Calculated properties

SnScO2 (space group R-3m, #166), (11-20) facet, 6.4 Å thick | PBEsol | IP: 3.78 eV
rhombohedral lanthanum aluminium oxide (space group R-3c, #167), point defect As_O, 1 of 24 replaced | HSE06 | calculated max. energy gap near EF: 1.928 eV | calculated gap between the highest occupied and lowest unoccupied levels: 1.027 eV | cell spin magnetic moment: 1 μ_B | maximum site-projected spin moment: 0.345 μ_B [lab value: undoped LaAlO3 (R-3c): band gap = 5.6 eV (single crystal, optical measurement)]
CrCoCu2O4 (space group C2/m, #12), point defect Ga_Cr, 1 of 4 replaced | HSE06 | cell parameter a: 5.028 angstrom | b-axis lattice constant: 2.914 angstrom | c: 11.32 angstrom | avg. dopant–NN distance (6 neighbors): 1.965 angstrom | change in average atomic volume: 0.231 %
SrBa5S5O (space group Cm, #8) | SevenNet-0 (machine-learned potential) | formation enthalpy: -2.16 eV atom⁻¹
Pb4SSeTe2 (space group Pm, #6), neutral point defect V_Pb (next to 1 S), 32-atom supercell | PBEsol | calculated gap between the highest occupied and lowest unoccupied levels: 0.000 eV
WPtNi (space group I4mm), (100) surface, 6.8 Å film | r2SCAN | work function: 4.75 eV
ZnHg3S2Se2 (space group Pmm2, #25) | HSE06 | calculated max. energy gap near EF: 0.533 eV | calculated gap between the highest occupied and lowest unoccupied levels: 0.533 eV
Sn2CaRb2Se4 (space group C2/m, #12) | HSE06 | formation enthalpy: -1.14 eV atom⁻¹
TaB2 (space group P-3m1), Zn substituting for Ta, 1 in 18 | r2SCAN | cell parameter a: 3.079 angstrom | c: 3.330 angstrom | avg. dopant–NN distance (12 neighbors): 2.427 angstrom | change in average atomic volume: -0.034 %
Co4IrFe (space group Pmmm, #47), (110) facet, 8.2 Å thick | HSE06 (remark: not the ground state) | total magnetic moment per atom: 1.98 μ_B/atom
Na2LiRh3S6 (space group R-3) | HSE12s | bulk elastic modulus: 78 GPa
Y2Cs2S3Te (space group P3m1, #156), neutral point defect Cs_i, 32 atoms per supercell, pure elements as reference | HSE06 | energy of formation: 3.55 eV
IrRuMgGe (space group F-43m, #216), (110) facet, 8.5 Å thick | WC | work function: 4.51 eV
Ni4Sr2GeSi (space group P-3m1, #164), (10-10) facet, 10.5 Å thick | WC | work function: 2.75 eV
Ni4Pd5CuLa2 (space group Cmmm, #65) | PBEsol | calculated E_gap: 0.00 eV
HfAsP (space group P4/nmm), Sc substituting for Hf, 1 in 8 | optB88-vdW (remark: doubtful: it includes the strain energy of another functional's geometry) | substitutional energy: -0.02 eV
Al7PAs6 (space group R3m), neutral As vacancy (site 4 of 6), 42-atom cell | PBEsol (remark: doubtful: the moment doesn't fit the electron count, so bands are partly filled on this k-mesh) | calculated max. energy gap near EF: 0.539 eV | calculated gap between the highest occupied and lowest unoccupied levels: 0.000 eV
Sc3Zn2Ga (space group P-3m1), Ti substituting for Sc (8-fold site), 1 in 18 | HSE06 | substitutional energy: 0.74 eV
ZnCaP (space group C2/m, #12) | r2SCAN | volume: 21.1 Å3/atom
W5Nb4 (space group I4/mmm, #139), (100) facet, 9.6 Å thick | HSE06 | work function: 3.84 eV
InBa2O3Cl (space group P4/nmm, #129) | r2SCAN | volume: 19.3 Å3/atom
Bi2Sr4O (space group I4mm, #107), (100) facet, 5.0 Å thick | LDA | EA: 1.12 eV
In5CuSe8 (space group C2, #5), neutral point defect Li_i, 28 atoms per supercell, pure elements as reference | PBEsol (remark: doubtful) | energy of formation: -0.63 eV
ZnLiFrSe2 (space group I-4m2, #119) | TASK | me*: 0.25 mₑ